When the point defect Hg_Ga (site 2 of 3) in Ga3In5Se5S3 (P3m1, no. 156) (16.7% Hg doping) is calculated with HSE06+D3(BJ), the computed widest DOS gap near the Fermi level E_F is 0.351 eV and the computed highest occupied to lowest unoccupied eigenvalue gap is 0.000 eV.

When Sc6Mg2N (Fm-3m, no. 225) is calculated with MACE-MPA-0 (machine-learned potential), the V/N is 21 Å3/atom.

When Pd2Co8Fe3 (C2/m, no. 12) is calculated with SevenNet-0 (machine-learned potential), the Debye temperature derived from elastic moduli is 359.2 K.

We ran DFT (r2SCAN) on the point defect Ru_Bi (site 2 of 2) in β-TaBiO4 (1 out of 4) and found that its computed widest DOS gap near the Fermi level E_F is 0.999 eV and its computed highest occupied to lowest unoccupied eigenvalue gap is 0.999 eV. When undoped TaBiO4 (P-1) is measured, the band gap is 2.77 eV (powder, UV-visible diffuse reflectance).

We ran r2SCAN+D4 on CsLiCdO2 (P-1) (remark: doubtful) and found that its reciprocal of the direction-averaged inverse hole effective mass is 2.606 mₑ.

We ran optB88-vdW on NbCa2N3 (C2/c, no. 15) and found that its reciprocal of the direction-averaged inverse hole effective mass is 0.555 mₑ.

When Cu3Ca3AsPSb (P-62c, no. 190) is calculated with N12 (remark: doubtful: it includes the strain energy of another functional's geometry), the alloy formation enthalpy from the P-62m parent compounds Ca3Cu3As2Sb and Ca3Cu3P2Sb is 1.380 meV/atom.

When the (100) surface of Ti4TaN4 (I4/m) (6.6 Å film) is calculated with r2SCAN+D3(BJ)-ATM+SOC, the DOS near E_F (about ±0.2 eV) is 0.482 states/eV per atom.

We ran mBEEF on the point defect v_Mg^× in Pd5MgTe (P4/mmm, no. 123) (simulation box of 28 atoms) and found that its DOS near E_F (about ±0.4 eV) is 0.384 states/eV per atom.

We ran TPSSh on Pb4BaTe4S (Immm, no. 71) and found that its computed bandgap is 1.4 eV.

We ran rVV10 on a free-standing 2D crystal of Mo2SSe2Te (Cm, no. 8) (1 monolayer) and found that its ΔE_f is -0.5 eV per atom.

When the point defect Va_Sr^× (site 1 of 2) in VSr3N3 (Cmcm, no. 63) (pure-element reservoirs, 28-atom supercell) is calculated with DFT (PBEsol), the formation enthalpy is 2.4 eV.

When the point defect v_La^× (next to 3 Ag and 10 Mg) in AgPtLa2Mg4 (Amm2, no. 38) (simulation box of 32 atoms) is calculated with MS2, the DOS near E_F (about ±0.4 eV) is 0.600 states/eV per atom.

We ran MEAM (force field) on Pd7Ni5 (C2/m) and found that its bulk modulus is 188 GPa.

When the (11-20) surface of delta-Al3Pd2 (P-3m1, no. 164) (4.2 Å thick) is calculated with optPBE-vdW, the DOS near E_F (about ±0.2 eV) is 0.630 states/eV per atom.

We ran hybrid DFT (HSE06) on the point defect B_C (site 1 of 4) in Si2C (Cm, no. 8) (1 out of 12) and found that its DOS near E_F (about ±0.4 eV) is 0.054 states/eV per atom.

When the (110) surface of AgAuLa2Mg4 (Amm2, no. 38) (8.0 Å thick) is calculated with DFT (PBEsol), the specific surface energy is 1.2 J/m^2.

We ran hybrid DFT (HSE06) on ZnCoSc (P31m, no. 157) and found that its DOS near E_F (about ±0.4 eV) is 0.549 states/eV per atom.

We ran hybrid DFT (HSE06) on the point defect H_i^× in MoWTa14 (P4/mmm, no. 123) (pure-element reservoirs, 32-atom supercell) (remark: doubtful: it includes the strain energy of another functional's geometry) and found that its formation enthalpy is -0.5 eV.

We ran DFT (r2SCAN) on the (100) surface of Hf4Fe (I4/m) (11.5 Å film) and found that its specific surface energy is 2.1 J/m^2.

We ran MS-PBEl on the point defect v_Sb^× (site 2 of 4) in Al3PSb2 (Pm, no. 6) (pure-element reservoirs, 48-atom supercell) (remark: doubtful: it includes the strain energy of another functional's geometry) and found that its formation enthalpy is 3.3 eV.

When the point defect N_i^× in Hf5YN6 (C2/m, no. 12) (pure-element reservoirs, 36-atom supercell) is calculated with hybrid DFT (HSE06) (remark: doubtful: it includes the strain energy of another functional's geometry), the formation enthalpy is 2.4 eV.

When the (100) surface of FePt2Ni8 (C2/m) (12.3 Å film) is calculated with EAM (force field), the specific surface energy is 3.0 J/m^2.

We ran HISS on the (110) surface of AlCuCoRu (F-43m, no. 216) (6.1 Å thick) and found that its computed bandgap is 0.0 eV.

We ran hybrid DFT (HSE06) on InMgCa (Pnma, no. 62) (remark: doubtful: it includes the strain energy of another functional's geometry) and found that its ΔE_f is -0.4 eV per atom.

We ran hybrid DFT (HSE06) on the (100) surface of TiSc4N4 (I4/m, no. 87) (3.5 Å thick) and found that its computed bandgap is 0.0 eV.

We ran DFT (r2SCAN) on Cu4MgCaSi2Se6Te2 (Cm, no. 8) and found that its electron effective mass m* is 0.19 mₑ.

When NiPtHf2Si2 (R3m, no. 160) is calculated with DFT-LDA, the V/N is 17 Å3/atom.

We ran PET-MAD-S 1.6 (machine-learned potential) on the point defect In_Zn in ZnAu2At4 (P-42m, no. 111) (1 out of 4) and found that its substitution energy E_sub is 0.5 eV.

When a (001) film of WCr (about 12 Å thick, with Ta for the outermost W) is calculated with hybrid DFT (HSE06), the E_vac − E_F is 4.4 eV.

We ran DFT-LDA on a neutral Y vacancy (next to 2 As, 1 Bi and 3 Sb) in Y6As2Sb3Bi (P-1) (36-atom cell, from the pure elements) (remark: doubtful: it includes the strain energy of another functional's geometry) and found that its formation enthalpy is 5.3 eV.

We ran hybrid DFT (HSE06) on Ag2Ti (P6/mmm, no. 191) (remark: doubtful: it includes the strain energy of another functional's geometry) and found that its ΔE_f is 0.2 eV per atom.